{"formula": "double perovskite ScBa₂TaO₆", "sg": "Fm3̄m", "case": "P4/mmm order with 100% unlike pairs", "xc": "r2SCAN+rVV10", "remark": "doubtful: it includes the strain energy of another functional's geometry", "total energy with respect to the Pmm2-ordered phase [meV atom⁻¹]": -64.19}
{"formula": "tetragonal ordered Ba₀.₅Sr₀.₅ZrO₃", "sg": "P4/mmm", "case": "+3% biaxial strain in the (001) plane", "xc": "DFT (PBEsol)", "strain energy Es [meV atom⁻¹]": 26.77, "mean biaxial stress (tension positive) [GPa]": 9.589}
{"formula": "GeSi3C4", "sg": "Pmm2", "case": "-1% biaxial strain in the (001) plane", "xc": "rev-vdW-DF2", "atomic volume [Å³/atom]": 11.2}
{"formula": "monoclinic Cd₃S₂Te", "sg": "C2/m", "case": "+1.5% shear strain between [010] and [100]", "xc": "DFT (PBEsol)", "density of states within about 0.4 eV of the Fermi energy [states/eV per atom]": 0.151, "strain energy Es [meV atom⁻¹]": 0.429, "shear stress component [GPa]": 0.412}
{"formula": "21R-SiC", "sg": "R3m", "case": "-0.8% biaxial strain in the (0001) plane", "xc": "DFT (PBE)", "calculated minimum direct band gap [eV]": 2.949, "lab value": "unstrained SiC (3C, F-43m): smallest direct gap = 6.0 eV (298 K)"}
{"formula": "orthorhombic Mn₂Ga₂O₅", "sg": "Ima2", "xc": "r2SCAN meta-GGA", "net magnetization [μ_B/atom]": 0.00}
{"formula": "cubic Sr₂CdOsO₆", "sg": "Fm3̄m", "xc": "DFT (PBEsol)", "atomic volume [Å³/atom]": 13.8}
{"formula": "GaB3N3As", "sg": "Pmm2", "xc": "PBE+D3(BJ)", "atomic volume [Å³/atom]": 13.8}
{"formula": "tetragonal ordered Ge₂.₅Si₀.₅N₄", "sg": "I4̄", "xc": "DFT (PBEsol)", "cell length a [Å]": 6.798, "c [Å]": 6.741, "volumetric mass density [g/cm^3]": 5.365, "nearest-neighbor distance averaged over all atoms [Å]": 1.815}
{"formula": "trigonal TiSiC₂", "sg": "P3m1", "case": "P3m1 order with 38% unlike pairs", "xc": "DFT (PBEsol)", "remark": "doubtful: it includes the strain energy of another functional's geometry", "enthalpy of formation [eV atom⁻¹]": -0.11}
{"formula": "trigonal LaScO₃", "sg": "P3m1", "xc": "DFT (PBE)", "calculated electronic band gap [eV]": 3.58, "lab value": "LaScO3 (Pnma): band gap = 6.0 eV (onset of optical conductivity)"}
{"formula": "monoclinic CuCrO₂", "sg": "C2/m", "case": "at 20 GPa", "xc": "DFT (PBEsol)", "cell length a [Å]": 4.548, "length of lattice vector b [Å]": 2.822, "c [Å]": 5.947, "volumetric mass density [g/cm^3]": 6.584, "nearest-neighbor distance averaged over all atoms [Å]": 1.833, "shortest Cu–neighbor distance in the first coordination shell [Å]": 1.804}
{"formula": "tetragonal TiAg", "sg": "P4/nmm", "xc": "r2SCAN+rVV10", "density of states within about 0.2 eV of the Fermi energy [states/eV per atom]": 0.529, "average electron speed at the Fermi level [10⁵ m/s]": 4.262}
{"formula": "rhombohedral CaPd₂ZrSn₂", "sg": "R3m", "xc": "SevenNet-l3i5 (machine-learned potential)", "remark": "without LO-TO splitting", "highest-frequency Γ mode without LO–TO splitting [cm⁻¹]": 181}
{"formula": "SrPbAsBr", "sg": "Pmm2", "xc": "PBE0@PBE", "calculated minimum direct band gap [eV]": 2.345}
{"formula": "monoclinic CoPt₂NiSi₄", "sg": "Pm", "case": "-2% uniaxial strain along [001]", "xc": "DFT (PBE)", "density of states within about 0.2 eV of the Fermi energy [states/eV per atom]": 0.272, "strain energy Es [meV atom⁻¹]": 3.537, "σ (uniaxial, tension positive) [GPa]": -4.019}
{"formula": "orthorhombic Pt₃Zn₃AlSn", "sg": "Amm2", "xc": "DFT (PBE)", "atomic volume [Å³/atom]": 16.0}
{"formula": "tetragonal EuBi₃", "sg": "P4/mmm", "case": "+1.5% biaxial strain in the (001) plane, other dimensions held", "xc": "r2SCAN meta-GGA", "remark": "doubtful: the k-mesh, or the interpolation on it, may be too coarse", "strain energy Es [meV atom⁻¹]": 4.446, "mean biaxial stress (tension positive) [GPa]": 1.415}
{"formula": "SrCaTi2O6", "sg": "I-42m", "xc": "MACE-MPA-0 (machine-learned potential)", "atomic volume [Å³/atom]": 11.9}
{"formula": "SrCaAsCl", "sg": "Pmmm", "xc": "DFT (PBEsol)", "bulk modulus K [GPa]": 39}
{"formula": "β′-CuZn", "xc": "revPBE+D3(BJ)", "density of states within about 0.2 eV of the Fermi energy [states/eV per atom]": 0.252, "average electron speed at the Fermi level [10⁵ m/s]": 13.45, "Drude plasma energy ħω_p averaged over directions [eV]": 9.613, "orientation-averaged ρλ product [10⁻¹⁶ Ω m²]": 7.216}
{"formula": "orthorhombic HfTiN", "sg": "Cmmm", "case": "+3% biaxial strain in the (001) plane, other dimensions held", "xc": "vdW-DF-C09", "density of states within about 0.2 eV of the Fermi energy [states/eV per atom]": 0.471}
{"formula": "tetragonal Mg₂AgSn₂", "sg": "I4₁/amd", "case": "+1.5% biaxial strain in the (100) plane", "xc": "SevenNet-l3i5 (machine-learned potential)", "atomic volume [Å³/atom]": 24.2}
{"formula": "orthorhombic SiMoN₂H₄", "sg": "Amm2", "xc": "DFT-LDA", "calculated minimum direct band gap [eV]": 1.503}
{"formula": "monoclinic CoTiNi₂Ge₄", "sg": "Pm", "xc": "PET-OMat-S (machine-learned potential)", "remark": "without LO-TO splitting", "highest-frequency Γ mode without LO–TO splitting [cm⁻¹]": 291}
{"formula": "CoCuAl2", "sg": "R3m", "case": "+1% biaxial strain in the (10-10) plane", "xc": "DFT (PBE)", "atomic volume [Å³/atom]": 13.6}
{"formula": "cubic Tl₂SnCl₆", "sg": "Fm3̄m", "xc": "r2SCAN meta-GGA", "remark": "doubtful", "harmonic mean of the directional hole effective masses [m0]": 1.589}
{"formula": "NaCuHBr2", "sg": "Pmmm", "case": "at 5 GPa", "xc": "vdW-DF", "density of states within about 0.2 eV of the Fermi energy [states/eV per atom]": 0.256}
{"formula": "tetragonal ordered Sr₀.₅Ca₀.₅Zr₀.₅Ti₀.₅O₃", "sg": "P4̄2c", "xc": "r2SCAN+D3(BJ)-ATM", "atomic volume [Å³/atom]": 12.5}
{"formula": "orthorhombic ordered Sn₀.₅Si₀.₂₅Ge₀.₂₅S₂", "sg": "Pmmm", "xc": "SevenNet-0 (machine-learned potential)", "remark": "doubtful: it relaxed to a cell whose proportions differ from the given one's by over 8%", "wavenumber of the lowest-lying optical phonon at the Brillouin zone centre (negative if imaginary) [cm⁻¹]": -195.9}
{"formula": "monoclinic Sr₃NiSi₂O₈", "sg": "C2/c", "xc": "r2SCAN meta-GGA", "net magnetization [μ_B/atom]": 0.14}
{"formula": "tetragonal Hf₂N", "sg": "P4₂/mnm", "xc": "PET-OMAD-S (machine-learned potential)", "atomic volume [Å³/atom]": 15.1}